In experiments on LaCl3 (P63/m), the band gap is 7.0 eV.
Task: estimate the HSE03 result for hexagonal LaCl3 [P63/m].
Answer: computed direct gap Eg,dir 5.561 eV

Q: What does TPSS give for ordered Hf0.75Zr0.25O2 [P-4m2]?
A: The effective mass of electrons is 1.02 m0.

Q: What does rev-vdW-DF2 give for MnPS3 [C2/m]?
A: The V/N is 19.9 Å^3/atom.

Q: What does SevenNet-l3i5 (machine-learned potential) give for Hf2GeSiO8 [C2/m]?
A: The Hill shear modulus is 118.1 GPa, the aggregate Young's modulus Y (VRH) is 301.0 GPa, the Poisson's ratio (Voigt–Reuss–Hill average) is 0.275, the speed of sound (longitudinal, polycrystalline) is 7.101 km/s, the isotropic aggregate VS is 3.959 km/s and the θD from the mean sound velocity is 594.5 K.

Q: What does GW (G0W0@PBE) give for ordered Sc0.5Ga0.5N [R-3m]?
A: The computed direct gap Eg,dir is 3.724 eV.

Q: What does PBEsol+D3(BJ) give for Ga2AlAs3 [Imm2] (ε_biax = -2% in the (001) plane)?
A: The V/N is 21.9 Å^3/atom.

Q: What does r2SCAN meta-GGA give for CuCoAsO4 [Cmcm]?
A: The maximum spin magnetic moment on a single atom is 2.680 μ_B.

Task: estimate the DFT (PBEsol) result for SnSiO4 [P2].
Answer: effective mass of electrons 0.45 m0

As measured, Ba3MgNb2O9 (P-3m1) at ambient pressure has a = 5.774, c = 7.087 Å (diffraction). As measured, Ba3MgNb2O9 (perovskite, P-3m1) at ambient pressure has a density of 6.211 g/cm³ (theoretical density from lattice constants).
Q: What does r2SCAN meta-GGA give for Ba3MgNb2O9 [P-3m1] (2.5 GPa)?
A: The lattice constant a is 5.750 Å, the c-axis length is 7.056 Å, the theoretical density is 6.297 g/cm³, the average nearest-neighbour interatomic distance is 2.156 Å, the shortest center-to-vertex distance in the O coordination polyhedron is 1.921 Å and the first-shell O bond distance (max.) is 2.098 Å.

Task: estimate the SevenNet-0 (machine-learned potential) result for MgZn2O3 [Cm] (ε_biax = +1.2% in the (100) plane).
Answer: E_strained − E_unstrained 1.934 meV atom⁻¹ and average in-plane stress (tensile positive) 2.088 GPa

Task: estimate the DFT (PBE) result for K2WO4 [C2/m].
Answer: hole effective mass (harmonic mean over directions) 3.085 m0

Q: What does DFT (PBEsol) give for TaMo3As4 [Fmm2]?
A: The DOS near EF (about ±0.4 eV) is 0.516 states/eV per atom.